DFT results

orthorhombic Cr2Zn2CoNi [Amm2]; PET-OMat-S (machine-learned potential); volume: 12 Å³ per atom
rhombohedral Cu2Cr3SbSe8 [R-3m], parallel spin alignment; HSE12s; calculated band gap: 0.0 eV
tetragonal ordered WFe3Si0.5Ge1.5 [I4mm], ε_biax = +1.2% in the (001) plane; MVS; density of states within about 0.4 eV of the Fermi level: 0.645 states/eV per atom
hexagonal Sc3PtCu2Al3 [P-62m]; TPSS (remark: doubtful: it includes the strain energy of another functional's geometry); formation energy: -0.6 eV per atom
triclinic CF5NS2 [P-1], under 3 GPa pressure; HSE06+D3; calculated band gap: 4.6 eV
orthorhombic Hf3MoC3N [Amm2]; PBEsol; density of states within about 0.2 eV of the Fermi level: 0.336 states/eV per atom
bcc argon, under 6 GPa pressure; mTASK; calculated band gap: 15.2 eV [experiment: Ar (Fm-3m) at ambient pressure: band gap = 14.16 eV (limit of the j=3/2 exciton series)]
rhombohedral BaNiCu2 [R3m]; WC (remark: doubtful: it includes the strain energy of another functional's geometry); formation energy: 0.0 eV per atom
cubic magnesium monosulfide [F-43m]; r2SCAN; volume: 23 Å³ per atom [experiment: MgS (Fm-3m): volume = 17.61 Å³/atom (diffraction)]
Sn2SiGe2 [R3m]; PBEsol; calculated band gap: 0.0 eV
GeSeTe, sheet, -1% biaxial strain in its plane; HSE06; calculated band gap: 0.0 eV
orthorhombic Ag2GeSTe2 [Cmc21], -0.8% axial strain in the [100] direction; r2SCAN; calculated smallest direct gap: 0.417 eV
Mg2MoO5 [Cmcm], at 5 GPa; r2SCAN; volume: 11 Å³ per atom
rhombohedral BaLiZnAl [R3m]; SevenNet-0 (machine-learned potential) (remark: without LO-TO splitting); highest zone-center phonon frequency: 334 cm⁻¹
InGaMgO4 [R3m]; r2SCAN; formation energy: -2.3 eV per atom
trigonal In3Ga2BAs6 [P3m1]; GFN1-xTB (tight binding); lowest optical phonon at the zone centre (negative if imaginary): -34.16 cm⁻¹